Computed values

Be4SeO7 (F-43m, No. 216) by G0W0 with spin-orbit coupling => calculated band gap 3.05 eV
K2MgGeO4 (Pca2_1, No. 29) by r2SCAN => magnetic moment 0.00 μB/atom
ZrTeSe2 (Pnma, No. 62) by r²SCAN+rVV10 => incompressibility 38 GPa
Fe3Ni (P4/mmm, No. 123) by r2SCAN => largest atom-resolved magnetic moment 2.90 μB, μ_0M_s 2.28 T, unsigned degree of spin polarisation at E_F 57 %, energy change from FM to the most stable non-FM ordering 69 meV per magnetic atom
AgTe (Fm-3m, No. 225) by r²SCAN+rVV10 => atomic volume 24.2 Å3/atom; vs lab value: AgTe (Pnma): volume = 25.74 Å³/atom (diffraction)
tetragonal zircon BiVO4 (I41/amd) by r²SCAN+rVV10 => magnetic moment 0.00 μB/atom
Sr3LaBi3 (R3c, No. 161), temperature: 300 by derived from AMSET without the carriers' screening of phonons (r²SCAN's bands fitted to HSE06's, with spin-orbit coupling), and from the phonons' Boltzmann equation (r²SCAN+rVV10) => ZT_max (n-type, T = 600 K, κ_ph scaled from 300 K) 0.49
CuRhO2 (R-3m), temperature: 300 by Boltzmann equation in PET-MAD, on a structure that the potential relaxed and DFT didn't => mean phonon thermal conductivity κ_ph at 300 K from the Peierls-Boltzmann equation with a learned interatomic potential 45.91 W/m·K, largest principal value of the lattice thermal conductivity tensor at 300 K (machine learning interatomic potential, phonon BTE) 47.41 W/m·K, Boltzmann-transport lattice thermal conductivity κ_l along the poorest-conducting direction at 300 K from a machine-learned force field 45.16 W/m·K, max/min LTC anisotropy at 300 K (MLIP-BTE) 1.05, directionally averaged lattice thermal conductivity κ_L of the isotopically pure crystal at 300 K from the phonon BTE with an ML potential 46.83 W/m·K, mean frequency-normalised phonon linewidth at 300 K from MLIP-based Boltzmann transport 3.00 %
Cu3Ge2 (Pnma) by r2SCAN => enthalpy of formation 0.10 eV/atom
alpha-zirconium (P6_3/mmc, No. 194), (11-21) surface plane by r²SCAN+D4 => work function Φ 3.34 eV; vs lab value: Zr (P63/mmc): work function = 4.05 eV (thermionic)
Li2Ca2GaAlN4 (P2_1, No. 4) by r²SCAN+rVV10 => crystallographic density D_x 3.58 g/cm^3, decomposition energy ΔE_d (compound minus competing phases) -1 meV per atom, E_coh 4.46 eV/atom
CsAu2 (Pmma, No. 51) by r²SCAN, from the optical spectrum => free-carrier plasma energy 4.57 eV
Ag5InSn (C2/c, No. 15), (001) surface plane by r2SCAN => E_surf 0.82 J m⁻²
Ti3Nb2N4 (P-3m1, No. 164) by r2SCAN => magnetic moment 0.00 μB/atom
wurtzite GaP (P63mc), temperature: 300, bands: hse06, carriers: holes, doping: 19 by perturbation theory (r²SCAN) => electronic dielectric constant supplied to AMSET 9.2
3C-silicon carbide (F-43m, No. 216), temperature: 300 by Boltzmann equation in r²SCAN+rVV10 => average κ_lat (r2SCAN+vdW, 300 K) 501.0 W/m·K, worst-direction phonon thermal conductivity k_ph at 300 K (Boltzmann transport, r2SCAN) 501.21 W/m·K, max/min LTC anisotropy at 300 K (DFT-r2SCAN + BTE) 1.00, mean phonon Γ/ω at 300 K (r2SCAN BTE) 0.13 %, off-diagonal share of the lattice thermal conductivity at 300 K from r2SCAN Boltzmann transport 0.66 %; vs lab value: thermal conductivity = 490 W/(m K) (β (3C), single crystal, 300 K)